We ran DFT (PBEsol) on the rhombohedral ordered In0.5Ga0.5P0.5As0.5(11-20) surface (R3m) (6.2 Å film) and found that its electron affinity is 4.55 eV.
We ran PET-MAD-S 1.6 (machine-learned potential) on hexagonal Ge3Sn3P5N3 (P-6) and found that its incompressibility is 47 GPa.
When the orthorhombic Co2NiSi6(100) surface (Immm) (7.5 Å film) is calculated with DFT (PBEsol), the vacuum work function is 5.08 eV.
We ran DFT (PBEsol) on pyrite-type SnO2 (Pa-3) and found that its V/N is 11.2 Å^3/atom. In experiments on SnO2 (P42/mnm), the volume is 11.91 Å³/atom (diffraction).
When a two-dimensional crystal of monoclinic ordered Hf0.5Ti0.5S0.5Se1.5 (Pm) (2 layers) is calculated with PBE+D3(BJ), the vacuum work function is 5.36 eV.
We ran HSE06@PBE on the gallium nitride(10-10) surface (5.5 Å film) and found that its calculated band gap Eg is 3.12 eV. As measured, bulk GaN (wurtzite, P63mc) has a band gap of 3.42 eV (300 K).
We ran PET-OMat-S (machine-learned potential) on rhombohedral ordered Mg0.5Zn0.5Te (R3m) and found that its V/N is 32.0 Å^3/atom.
We ran optB86b-vdW on the cristobalite-like germanium diselenide(110) surface (I-42d) (8.2 Å film) and found that its calculated band gap Eg is 1.47 eV. As measured, bulk GeSe2 (amorphous) has an optical gap of 2.2 eV (optical absorption).
We ran DFT (PBEsol) on orthorhombic HfW2VO8 (Pmm2) (remark: doubtful) and found that its ρ is 5.737 g/cc, its average nearest-neighbor distance ⟨dNN⟩ is 1.894 Å, its unit-cell parameter a is 3.972 Å, its unit-cell edge length b is 6.373 Å, its lattice parameter c is 8.291 Å and its mean bond length at the W site for 5-fold coordination is 1.939 Å.
When a neutral vacant B site (site 2 of 2) in tetragonal ordered In0.5Ga0.5BN2 (I-4) (32-atom cell, from the pure elements) is calculated with WC (remark: doubtful: it includes the strain energy of another functional's geometry), the formation enthalpy is 8.15 eV.
When L12 FeNi3 (Pm-3m) is calculated with TPSS, the electronic DOS in a window of about ±0.4 eV centered on the Fermi energy is 0.782 states/eV per atom, the spin polarisation near the Fermi level is -60.72 % and the maximum local spin moment is 2.882 Bohr magnetons. In the lab, it shows an ordered moment of 2.97 μB (Cu3Au type, for Fe, ordered, neutron diffraction).
When orthorhombic TiC2O6 (C222) is calculated with HSE06 hybrid DFT, the calculated band gap Eg is 4.32 eV.
When a (0001) slab of geikielite (magnesium titanate) (R-3) (14.0 Å film) is calculated with DFT (PBE), the average nearest-neighbor distance ⟨dNN⟩ is 1.878 Å, the slab thickness d between the centres of the outermost atoms is 12.65 Å and the min. internuclear distance is 1.754 Å.
When orthorhombic ordered Ge0.5Si0.5O2 (Cmmm) is calculated with DFT (PBE) (remark: doubtful: it includes the strain energy of another functional's geometry), the formation energy per atom is -2.07 eV per atom.
We ran DFT (PBEsol) on a neutral vacant Ti site (site 3 of 3) in orthorhombic TaTi3Si4 (Pmmm) (32-atom cell) and found that its electronic DOS in a window of about ±0.4 eV centered on the Fermi energy is 0.599 states/eV per atom.
We ran DFT-LDA on the cubic sodium thioantimonate(001) surface (I-43m) (7.1 Å film) and found that its calculated band gap Eg is 2.03 eV.